DFT results

Formula  Space group  Case  Theory  Result  measured
SiSn  R3m  -1.5% biaxial strain in the (0001) plane, other dimensions held  GFN1-xTB (tight binding)  strain energy 4.848 meV atom⁻¹; avg. in-plane stress (+ = tension) -1.956 GPa  -
monoclinic dicopper tin trisulfide  -  -2.4% strain applied along the [010] axis  DFT (LDA)  a 6.593 Å; b-axis lattice constant 11.02 Å; c lattice constant 6.619 Å; mass density 5.040 g/cm³; average nearest-neighbor distance ⟨d$_{NN}$⟩ 2.263 Å; minimum first-shell distance around Sn 2.394 Å  Cu2SnS3 (Cc): a = 6.653, b = 11.537, c = 6.665 Å (single crystal, single-crystal X-ray diffraction, on the paper's own axes); unstrained Cu2SnS3 (monoclinic, Cc): density 4.708 g/cm³ (X-ray density)